Calculated properties

crystal; symmetry; system; theory; remark; result; expt.
AuSn2SiAs3; Pc; -; r2SCAN; -; enthalpy of formation -0.05 eV/atom; -
TaNb4Mn4P4; I4/m; (211)-oriented surface; r2SCAN; -; specific surface energy 2.11 J m-2; -
Cu3IrO5; P-1; -; r2SCAN; -; enthalpy of formation -0.63 eV/atom; -
Cu4FeGaRh4O11; P3m1; -; r2SCAN+U; -; bulk modulus B_0 187 GPa; -
AuGeNbO5; P3; -; r2SCAN; -; "D_calc 7.65 g/cc; formation energy ΔE_cp relative to the most competing phases 135 meV atom⁻¹; cohesive energy of the solid 5.32 eV/atom"; -
Co3Pt; Pmmn; -; r2SCAN; -; calculated E_g 0.00 eV; -
Zn5CN2; I-4m2; -; r2SCAN+rVV10; -; "D_calc 5.57 g/cc; formation energy ΔE_cp relative to the most competing phases 38 meV atom⁻¹; cohesive energy of the solid 3.26 eV/atom; DOS at the Fermi level 0.12 per eV per atom"; -
Sc2Ir5Si2B; P4/mbm; -; r2SCAN; -; enthalpy of formation -0.67 eV/atom; -
LiSrLa5Mo2Tc3O18; P1; -; HSE06; -; "calculated smallest valence-to-conduction band separation at the same k-point 1.91 eV; D_calc 6.84 g/cc; formation energy ΔE_cp relative to the most competing phases 38 meV atom⁻¹"; -
Nb3C3Sb; Cm; -; r2SCAN; -; average volume per atom 13.8 Å³ per atom; -
AsF5; I4/m; (100) surface; r2SCAN+rVV10; -; specific surface energy 0.14 J m-2; -
ScP; P63/mmc; -; r2SCAN+rVV10; -; average volume per atom 22.9 Å³ per atom; ScP (Fm-3m): volume = 18.74 Å³/atom (diffraction)
LiO2; R-3m; (01-15) surface; r2SCAN; -; vacuum work function 5.37 eV; -
Ti2MoFe6; I41/amd; (213)-oriented surface; r2SCAN; -; specific surface energy 2.61 J m-2; -
VTc2O6; P42/mnm; -; r2SCAN+U; -; bulk modulus B_0 253 GPa; -
ferric oxide; P-6m2; -; HSE06; -; enthalpy of formation -1.64 eV/atom; Fe2O3 (R-3c): formation enthalpy = -824.2 kJ/mol
Ag2AlBO4; P21/c; -; r2SCAN; -; enthalpy of formation -1.87 eV/atom; -
Ti4Ru3Cu3; R-3m; -; r2SCAN; -; enthalpy of formation -0.33 eV/atom; -
CuFe5O8; F-43m; -; r2SCAN+U+rVV10; -; magnetization M 1.07 μB/atom; Cu0.5Fe2.5O4 (alloy, Fd-3m): saturation moment per atom = 0.7 μB (saturation magnetization at 10 K)
V2P; Pnma; -; r2SCAN; -; magnetization M 0.00 μB/atom; -
MnFe3O2(PO4)2; P21/c; -; r2SCAN+U; -; magnetization M 0.00 μB/atom; -
Mg3B6C8; P21; -; r2SCAN; -; magnetization M 0.00 μB/atom; -
Ti6CrFe5N2; R-3m; -; r2SCAN; -; "modulus of rigidity 117 GPa; modulus of elasticity 286 GPa"; -
Nb7C2; P21; -; r2SCAN; -; average volume per atom 15.8 Å³ per atom; -
anticotunnite lithium oxide; -; -; HSE06; -; calculated smallest valence-to-conduction band separation at the same k-point 7.49 eV; -
Ti2Ni3Bi3; P4/mmm; -; r2SCAN+rVV10; the magnetic order is undecided; "largest site-resolved magnetic moment 0.72 Bohr magnetons; magnetic polarization J 0.00 T; spin polarization ratio at the Fermi energy (absolute value) 0.00 %; min(E_non-FM) − E_FM -2 meV per magnetic atom"; -
Ti3V2MoB12; P6/mmm; -; a learned potential, at 300 K with vibrations, on a structure that the potential relaxed and DFT didn't; -; MLIP atomic volume at 300 K with phonon contributions 8.36 Å³ per atom; -
Sn2MoO4; P42/m; -; HSE06+D3; -; average volume per atom 14.8 Å³ per atom; -
AgNbF6; Fm-3m; -; r2SCAN; -; "D_calc 3.19 g/cc; cohesive energy of the solid 4.67 eV/atom"; -
Ta3Fe2Si; Pc; -; r2SCAN; -; magnetization M 0.00 μB/atom; -
Bi4Co2O9; P1; -; r2SCAN; -; "modulus of rigidity 27 GPa; modulus of elasticity 72 GPa"; -
V3O4; I41/amd; -; r2SCAN+U; -; "modulus of rigidity 62 GPa; modulus of elasticity 167 GPa"; -